Formula & Symmetry & System & Functional & Remark & Result & observed \\
\hline
Pb$_{2}$ZrSnO$_{6}$ & Pmm2, orthorhombic & - & MACE-MPA-0 (machine-learned potential) & - & atomic volume 15 Å³/atom & - \\
Ti$_{2}$CN & P3m1, trigonal & - & GFN1-xTB (tight binding) & - & atomic volume 10 Å³/atom & - \\
Hf$_{3}$Ni$_{2}$Si$_{3}$ & Cmcm, orthorhombic & biaxially strained by +1% in the (001) plane & PBE & - & lattice constant a 3.887 Å; lattice parameter b 9.966 Å; c 12.84 Å; mass per unit volume 9.840 g/cm3; avg. NN distance r$_{NN}$ 2.471 Å; smallest first-neighbour distance of silicon 2.302 Å & Hf3Ni2Si3 (Cmcm): a = 3.831, b = 9.862, c = 13.003 Å (diffraction, on the paper's own axes); unstrained Hf3Ni2Si3 (orthorhombic, Cmcm): density = 9.97 g/cm³ (X-ray density, X-ray diffraction) \\
YLuO$_{3}$ & P3m1, trigonal & uniaxial [0001] strain of +1.6% & PBEsol & without LO-TO splitting & top zone-centre optical mode 525 cm-1 & - \\
Ba$_{2}$BiTaO$_{6}$ & P2$_{1}$/c, monoclinic & - & vdW-DF-C09 & - & heat of formation -2.7 eV atom⁻¹ & - \\
BiSe & P63/mmc & on the lattice of InSe & PBEsol & - & avg. NN distance r$_{NN}$ 2.912 Å; mean distance between the bismuth site and the 6 closest atoms 2.912 Å & - \\
ordered AlP$_{0.5}$As$_{0.5}$ & P$\bar{4}$m2, tetragonal & - & GFN1-xTB (tight binding) & - & modulus of rigidity (Hill average) 33.45 GPa; Young's modulus (Voigt–Reuss–Hill average) 86.40 GPa; single-crystal elastic constant C11 122.2 GPa; single-crystal elastic constant C12 31.47 GPa; single-crystal elastic constant C13 54.08 GPa; single-crystal elastic constant C33 97.69 GPa & - \\
PdNiSi$_{4}$ & R$\bar{3}$m, rhombohedral & - & PBE & - & atomic volume 15 Å³/atom & - \\
NbMoN$_{2}$ & Pmm2, orthorhombic & - & PBEsol & - & mean density of states in a window of roughly ±0.2 eV centred on E$_{F}$ 0.385 states/eV per atom; Fermi velocity averaged over the Fermi surface 4.685 10⁵ m/s; modulus of rigidity (Hill average) 208.3 GPa; Young's modulus (Voigt–Reuss–Hill average) 523.5 GPa; ν$_{H}$ 0.257; v$_{L}$ (polycrystal) 8.514 km/s & - \\
YPb$_{2}$TaO$_{6}$ & Amm2, orthorhombic & uniaxial [010] strain of +3% & PBE & - & lattice constant a 8.059 Å; lattice parameter b 6.386 Å; c 6.404 Å; mass per unit volume 7.862 g/cm3; avg. NN distance r$_{NN}$ 2.069 Å; smallest first-neighbour distance of yttrium 2.202 Å & - \\
NbSSe & R3m, rhombohedral & - & GFN1-xTB (tight binding) & - & atomic volume 16 Å³/atom & - \\
LaBiGa$_{2}$O$_{6}$ & R3, rhombohedral & - & BLYP & - & harmonic average of the effective mass of holes over crystal directions 2.019 m_e; modulus of rigidity (Hill average) 54.10 GPa; Young's modulus (Voigt–Reuss–Hill average) 138.1 GPa; single-crystal elastic constant C11 220.3 GPa; single-crystal elastic constant C12 100.9 GPa & - \\
wurtzite MgO & P63mc & on the lattice of ZnO & PBEsol & - & θ$_{D}$^el 609.8 K & unstrained MgO (Fm-3m): Debye temperature = 950 K (from elastic constants, approximate value) \\
TiIrSi$_{2}$ & P2$_{1}$/m, monoclinic & biaxially strained by +2% in the (001) plane & LAK & - & mean density of states in a window of roughly ±0.2 eV centred on E$_{F}$ 0.444 states/eV per atom & - \\
Na$_{2}$PdC$_{2}$ & P$\bar{3}$m1, trigonal & - & PBEsol & doubtful & total (electronic + ionic) dielectric constant 12 & - \\
W$_{3}$GeSi$_{5}$ & Fmm2, orthorhombic & external pressure of 12 GPa & r²SCAN & - & lattice constant a 4.495 Å; lattice parameter b 13.48 Å; c 7.757 Å; mass per unit volume 10.80 g/cm3; avg. NN distance r$_{NN}$ 2.560 Å; smallest first-neighbour distance of silicon 2.545 Å & - \\
Co$_{3}$NiAl$_{4}$ & R3, rhombohedral & uniaxial [11$\bar{2}$0] strain of -0.5% & PBE & - & atomic volume 12 Å³/atom & - \\
ScInO3 & P63/mmc & - & PBE0 & - & calculated lowest direct bandgap 4.686 eV & - \\
PbSiGe$_{2}$ & Pmm2, orthorhombic & uniaxial [100] strain of -0.8% & PBE & - & atomic volume 27 Å³/atom & - \\
Sr$_{3}$Hf$_{3}$In$_{2}$C$_{2}$ & P$\bar{4}$m2, tetragonal & - & r²SCAN & - & mean density of states in a window of roughly ±0.2 eV centred on E$_{F}$ 0.249 states/eV per atom & - \\
FeCoPtNi & Pmm2, orthorhombic & uniaxial [010] strain of -0.8% & r²SCAN & - & calculated energy band gap 0.0 eV & - \\
Ge$_{3}$Sn$_{2}$C$_{3}$ & P3m1, trigonal & uniaxial [0001] strain of +2.4% & rev-vdW-DF2 & - & mean density of states in a window of roughly ±0.2 eV centred on E$_{F}$ 0.321 states/eV per atom; total energy per atom referenced to zero strain 2.472 meV/atom; uniaxial normal stress (compression negative) 1.908 GPa & - \\
ScF$_{3}$ & Pm$\bar{3}$m, cubic & - & PBEsol & - & compression modulus 98 GPa & bulk modulus = 60 GPa (powder, high-pressure diffraction in silicone oil) \\
TiSiSe$_{2}$ & Pmm2, orthorhombic & constrained to the TiSiS$_{2}$ lattice & LDA & - & Fermi-level density of states 0.482 states/eV per atom; Fermi velocity averaged over the Fermi surface 3.168 10⁵ m/s & - \\